Within r2SCAN, orthorhombic Mg3(AsO4)2 (space group #64) is found to have a volume of 11 Å³/atom. monoclinic ErAgW2O8 (space group #12) was studied in r2SCAN, where its volume equals 12 Å³/atom. When it is measured, the volume is 12.60 Å³/atom (diffraction). monoclinic Ba2UPuS6 (space group #14) was studied in r2SCAN+rVV10, where its volume equals 28 Å³/atom. Within r2SCAN, triclinic La3Y2In (space group #2) is found to have a volume of 33 Å³/atom. Within r2SCAN, orthorhombic Cs4RbNp3O12 (space group #71) is found to have a volume of 19 Å³/atom. Ca2MgPt3Zn4 (space group P-4m2) was studied in r2SCAN, where its volume equals 19 Å³/atom. rhombohedral Li3CoCr3O8 (space group #166) was studied in r2SCAN+U, where its volume equals 9 Å³/atom. Na3PtGa3O8 (space group R-3m) was studied in r2SCAN, where its volume equals 11 Å³/atom. tetragonal CaMn2As2 (space group #139) was studied in r2SCAN, where its volume equals 20 Å³/atom. orthorhombic SrPdP2O7 (space group #74) was studied in r2SCAN, where its volume equals 14 Å³/atom. rhombohedral K4LaY3Te8 (space group #166) was studied in r2SCAN+rVV10, where its volume equals 36 Å³/atom. Within r2SCAN, hexagonal HfTiZn6 (space group #187) is found to have a volume of 15 Å³/atom. orthorhombic ScPtGaGe (space group #36) was studied in r2SCAN, where its volume equals 17 Å³/atom. Within r2SCAN+U, triclinic Bi2MgCrO6 (space group #2) is found to have a volume of 12 Å³/atom. Within r2SCAN, Sc12ZrIn3 (space group P4/mmm) is found to have a volume of 23 Å³/atom. BaAg2NpBr8 (space group P-1) was studied in r2SCAN+U, where its volume equals 35 Å³/atom. Within r2SCAN, rhombohedral Hf2Zr2C3O (space group #166) is found to have a volume of 13 Å³/atom. La6C2NF3 (space group C2/m) was studied in r2SCAN, where its volume equals 19 Å³/atom. Within r2SCAN, tetragonal WNi9Sb2 (space group #123) is found to have a volume of 12 Å³/atom. tetragonal Ca5Pd4Ag (space group #123) was studied in r2SCAN, where its volume equals 22 Å³/atom. Within r2SCAN+rVV10, monoclinic Ba2GeS5 (space group #8) is found to have a volume of 27 Å³/atom. Within r2SCAN, tetragonal Y4In3Ga (space group #123) is found to have a volume of 26 Å³/atom. monoclinic Ra5HO4 (space group #12) was studied in r2SCAN, where its volume equals 24 Å³/atom. ScZr2Au (space group Immm) was studied in r2SCAN, where its volume equals 21 Å³/atom. tetragonal CuInGa4Te8 (space group #111) was studied in r2SCAN+rVV10, where its volume equals 31 Å³/atom. Within r2SCAN, tetragonal Ba2AgPtO6 (space group #87) is found to have a volume of 14 Å³/atom. orthorhombic Ca3Cu (space group #62) was studied in r2SCAN, where its volume equals 33 Å³/atom. Within r2SCAN, rhombohedral NaIn(CO3)2 (space group #148) is found to have a volume of 11 Å³/atom. cubic ScZrIrCu (space group #216) was studied in r2SCAN, where its volume equals 17 Å³/atom. Within r2SCAN, tetragonal ZrOSe (space group #129) is found to have a volume of 15 Å³/atom. Within r2SCAN, monoclinic LiLaEuS3 (space group #12) is found to have a volume of 24 Å³/atom. Within r2SCAN, orthorhombic YMg5Au2 (space group #71) is found to have a volume of 22 Å³/atom.